We ran revTPSS on Al<sub>3</sub>NAs<sub>2</sub> (space group I-4m2, #119) and found that its theoretical smallest direct gap is 0.286 eV.
We ran HSE06@PBE on the (11-20) surface plane of ordered Cd<sub>0.5</sub>Hg<sub>0.5</sub>S (space group P3m1, #156) (film thickness 4.2 Å) and found that its theoretical smallest direct gap is 2.782 eV.
We ran PBE0@PBE on the (0 1 0) surface plane of BaNCSCl (space group P2<sub>1</sub>/m, #11) (film thickness 6.9 Å) and found that its theoretical smallest direct gap is 5.864 eV.
When a two-dimensional (2D) nanosheet of B<sub>2</sub>O<sub>3</sub> (space group R-3c, #167) (4 monolayers) is calculated with HSE06@PBE, the theoretical smallest direct gap is 7.143 eV.
We ran r²SCAN on the (1 1 0) surface plane of SnZrS<sub>4</sub> (space group Imma, #74) (film thickness 7.6 Å) and found that its theoretical smallest direct gap is 1.283 eV.
We ran PBE on the (010) surface of InGaAlAs3 (space group Imm2) (10.4 Å film) and found that its theoretical smallest direct gap is 0.945 eV.
We ran HSE06 on the (1 0 0) surface plane of ordered Hf<sub>0.5</sub>Ti<sub>0.5</sub>O<sub>2</sub> (space group I-4m2, #119) (film thickness 3.9 Å) and found that its theoretical smallest direct gap is 5.681 eV.
We ran revTPSS on the (11-20) surface plane of Cd<sub>2</sub>PI (space group P3m1, #156) (film thickness 6.5 Å) and found that its theoretical smallest direct gap is 1.744 eV.
When the (11-20) surface plane of O3-type CoNaO<sub>2</sub> (film thickness 5.8 Å) is calculated with HSE06, the theoretical smallest direct gap is 2.675 eV.
When bulk InSb (ZnS type, F-43m) is measured, the band gap is 0.17 eV (298 K). We ran r²SCAN on the (0 0 1) surface plane of InSb (space group Pa-3, #205) (film thickness 4.0 Å) and found that its theoretical smallest direct gap is 1.688 eV.
We ran HSE03 on a (11-20) film of HgCdSe2 (about 9 Å thick, with Te for the outermost Se) and found that its theoretical smallest direct gap is 1.719 eV.
Experimentally, bulk Cd0.5Zn0.5Se (alloy, F-43m) has a band gap of 2.1 eV (experimental value quoted from Adachi's 2009 compilation). We ran HSE06@PBE on the (11-20) surface plane of ordered Cd<sub>0.5</sub>Zn<sub>0.5</sub>Se (space group P3m1, #156) (film thickness 6.2 Å) and found that its theoretical smallest direct gap is 2.785 eV.